orthorhombic V2WSi6 [C222], uniaxial strain ε = +1% along [001]
functional: DFT-PBEsol
volume: 12.8 A^3/atom

kotulskite (palladium monotelluride)
functional: DFT-r2SCAN
volume: 21.8 A^3/atom
measured: volume = 21.17 Å³/atom (diffraction)

Au2InBi [P4/mmm], -2.25% uniaxial strain along [100]
functional: HSEsol
remark: doubtful: the k-mesh, or the interpolation on it, may be too coarse
volume: 23.8 A^3/atom

orthorhombic NiPd [Pmma], 9 GPa
functional: DFT-r2SCAN
net spin moment: 0.61 μB per atom

TiNb6Ga [Amm2]
functional: DFT-r2SCAN
E_form: -0.11 eV atom⁻¹

cubic neon [Im-3m], 2 GPa
functional: SCAN0
calculated E_g (direct): 16.55 eV
measured: Ne (solid, Fm-3m) at ambient pressure: band gap = 21.5 eV (4.2 K, exciton absorption series limit)

triclinic C10H8Br2Cl2N2Pt [P-1], 4 GPa
functional: r2SCAN+D3(BJ)
volume: 10.9 A^3/atom
measured: C10H8Br2Cl2N2Pt (P-1) at ambient pressure: volume = 13.07 Å³/atom (150 K, diffraction)

orthorhombic Zr2MnIr2CuAl2 [Fmm2]
functional: DFT-PBEsol
density of states within about 0.4 eV of the Fermi energy: 0.547 states/eV per atom
E_rel (reference: P-4m2 ordering, 100% unlike pairs): 50.23 meV atom⁻¹

cubic ordered W0.125Mo0.875 [Fm-3m]
functional: DFT-PBEsol
crystallographic density D_x: 11.37 g/cm^3
average nearest-neighbor distance ⟨d_NN⟩: 2.806 angstrom
unit cell dimension a: 7.936 angstrom
mean distance d_avg of the 12 nearest atoms from the Mo site: 2.806 angstrom

tetragonal Ru4Zn3Sn [I4/mmm]
functional: DFT (LDA)
density of states within about 0.2 eV of the Fermi energy: 1.341 states/eV per atom
Hill shear modulus: 81.39 GPa
Hill Young's modulus E_H: 217.9 GPa
elastic modulus C11: 375.9 GPa
elastic modulus C12: 94.33 GPa
elastic modulus C13: 200.6 GPa

rhombohedral SrOsF6 [R-3]
functional: DFT-HSE06
volume: 13.5 A^3/atom

monoclinic Ag2HgSiSeTe3 [Cm]
functional: DFT (LDA)
volume: 28.5 A^3/atom